First-principles data

Al$_{5}$NAs$_{2}$PSb in Cm
functional: r2SCAN meta-GGA
maximum zone-centre phonon frequency ω$_{max}$ of the modelled cell: 667.2 cm^-1
excess enthalpy over a mechanical mixture of Cm Al$_{5}$NAs$_{3}$Sb and Cm Al$_{5}$NP$_{3}$Sb: -1.576 meV/atom

Sn$_{3}$Ge$_{8}$Si in P3m1
functional: PET-MAD-S 1.6 (machine-learned potential)
shear modulus (VRH average): 32.00 GPa
modulus of elasticity (Hill average): 80.61 GPa
single-crystal elastic constant C11: 99.48 GPa
single-crystal elastic constant C12: 37.99 GPa
single-crystal elastic constant C13: 25.32 GPa
single-crystal elastic constant C33: 127.2 GPa

Ca$_{3}$SrBa$_{2}$As$_{6}$ in R32
functional: BEEF-vdW
speed of sound (shear waves, polycrystal): 2.373 km s⁻¹
Θ$_{D}$ (elastic): 248.2 K

NiCoZrHf in Amm2
functional: PET-OMat-S (machine-learned potential)
wavenumber of the lowest-lying optical phonon at the Brillouin zone centre (negative if imaginary): 108.5 cm^-1

AlIr$_{2}$TiY in I$\bar{4}$m2
functional: MACE-MPA-0 (machine-learned potential)
enthalpy of formation: -0.9 eV/atom

Cd$_{2}$Na$_{2}$RbCsO$_{4}$ in Cm
functional: AM05
V/N: 19 Å³ per atom

Ni$_{3}$La$_{2}$Si in P$\bar{6}$m2
functional: DFT (PBEsol)
electronic density of states near the Fermi level (within about 0.2 eV): 0.679 states/eV per atom
shear modulus (VRH average): 30.44 GPa
modulus of elasticity (Hill average): 82.86 GPa
single-crystal elastic constant C11: 152.8 GPa
single-crystal elastic constant C12: 99.62 GPa
single-crystal elastic constant C13: 70.03 GPa

Cu$_{3}$CdY$_{2}$ in P4mm
functional: DFT (PBEsol)
wavenumber of the lowest-lying optical phonon at the Brillouin zone centre (negative if imaginary): 70.97 cm^-1
phonon-limited basal-plane resistivity at 300 K: 15.48 uOhm cm
phonon-induced electrical resistivity in the c direction at 300 K: 45.23 uOhm cm
EPC constant λ: 0.221
conduction-electron mean free path at 300 K: 11.56 nm

Se (elemental selenium) in C2/m
functional: HSE06+D3(BJ)
V/N: 27 Å³ per atom
measured: Se (P21/c): volume = 29.25 Å³/atom (150 K, diffraction)

InRbBr$_{6}$ in P1
functional: mBEEF
enthalpy of formation: -1.1 eV/atom

PbSnCl$_{4}$ in P$\bar{1}$
functional: DD-RSH-CAM
theoretical smallest valence-to-conduction band gap at the same k-point: 4.816 eV

PtNb$_{7}$ in I4/mmm, same cell size and shape as V$_{7}$Pt
functional: HSE06 hybrid DFT
wavenumber of the lowest-lying optical phonon at the Brillouin zone centre (negative if imaginary): 169.8 cm^-1

Ga$_{2}$CoFe in C2/m
functional: HSE06 hybrid DFT
remark: doubtful: it relaxed to a cell whose proportions differ from the given one's by over 8%
V/N: 13 Å³ per atom

WFeV$_{2}$ in P4/mmm
functional: OFR2
V/N: 13 Å³ per atom

Zn$_{2}$Cd$_{2}$SeS$_{3}$ in C2
functional: PET-MAD-S 1.6 (machine-learned potential)
remark: without LO-TO splitting
top zone-centre optical mode: 306 cm^-1

RhVNb$_{2}$ in P4/mmm, +1.5% (001) biaxial strain
functional: PET-OMAD-S (machine-learned potential)
strain energy: 6.443 meV/atom
mean in-plane normal stress in the tension-positive convention: 4.426 GPa